Computed values

Within HSE06@PBE, a (0001)-oriented β-Ge3N4 surface (6.2 Å slab) is found to have a theoretical band gap of 2.2 eV.
Within LDA, Ru2CoNiAl2 [P2/m] is found to have a theoretical band gap of 0.0 eV.
Within HSE06@PBE, the (11-20) surface of NaLiAl2S4 [P3m1] (9.6 Å film) is found to have a theoretical band gap of 3.4 eV.
ferroelectric orthorhombic ZrO2 was studied in PBE, where its theoretical band gap equals 3.9 eV. As measured, ZrO2 (phase not stated) has a band gap of 5.7 eV (approximate).
A 2D sheet of CdBiO2Cl [P2_1/m, no. 11] (2L) was studied in PBE0@PBE, where its theoretical band gap equals 4.8 eV.
Within HSE06, a (100)-oriented B3NP2 surface [Imm2, no. 44] (6.0 Å slab) is found to have a theoretical band gap of 1.9 eV.
Ba2SrCaTi4O12 [Imm2] was studied in HSEsol, where its theoretical band gap equals 3.4 eV.
Within PBEsol, a (11-20)-oriented Hg2AsI surface [R3m, no. 160] (4.5 Å slab) is found to have a theoretical band gap of 2.0 eV.
Ta5NbCN2 [P1, no. 1] was studied in PBEsol, where its theoretical band gap equals 0.0 eV.
a (010)-oriented SnGeN2 surface [Ima2, no. 46] (11.7 Å slab) was studied in WC, where its theoretical band gap equals 0.6 eV.
Within LDA, the (111) surface of HgAg3 [Pm-3m] (7.1 Å film) is found to have a theoretical band gap of 0.0 eV.
Within PBE+D3(BJ), In2SeS [R3m, no. 160] is found to have a theoretical band gap of 0.6 eV.
Within HSE06@PBE, a (010)-oriented Ga3P2As surface [Imm2, no. 44] (5.8 Å slab) is found to have a theoretical band gap of 0.7 eV.
Rb2HfI6 [Fm-3m, no. 225] was studied in HSEsol, where its theoretical band gap equals 3.0 eV.
Within PBEsol, a 2D sheet of Sn4Mg3CdO8 is found to have a theoretical band gap of 2.0 eV.
The (001) surface of CaF2 [Pnma] (10.4 Å film) was studied in LDA, where its theoretical band gap equals 6.6 eV. Experiment gives bulk CaF2 (Fm-3m) a band gap of 11.8 eV.
Within PBE, LiZn5 [P-62m, no. 189] is found to have a theoretical band gap of 0.0 eV.
Within PBE+D3(BJ), ZnSiO3 [R32, no. 155] is found to have a theoretical band gap of 3.0 eV.
Within HSE03, TiSnGe4O12 [C2, no. 5] is found to have a theoretical band gap of 4.7 eV.
A sheet of CuSbPCl [P3m1] (2 layers) was studied in LDA, where its theoretical band gap equals 0.0 eV.
InGaSc2O6 [Cm] was studied in LDA, where its theoretical band gap equals 2.5 eV.
Within HSE06, 3C-SiC [F-43m, no. 216] is found to have a theoretical band gap of 2.3 eV. Experimentally, it has a band gap of 2.3 eV (β, sphalerite, 298 K).
a (010)-oriented SnGe3Te4 surface [Cm, no. 8] (4.2 Å slab) was studied in MS2, where its theoretical band gap equals 0.4 eV.
a (11-20)-oriented hexagonal ZnTe surface [P6_3mc, no. 186] (8.6 Å slab) was studied in HSE06@PBE, where its theoretical band gap equals 3.0 eV. When ZnTe (P63mc) is measured, the optical gap is 3.13 eV (nanostructure, 1.5 nm, (11-20) face, UV-Vis absorption).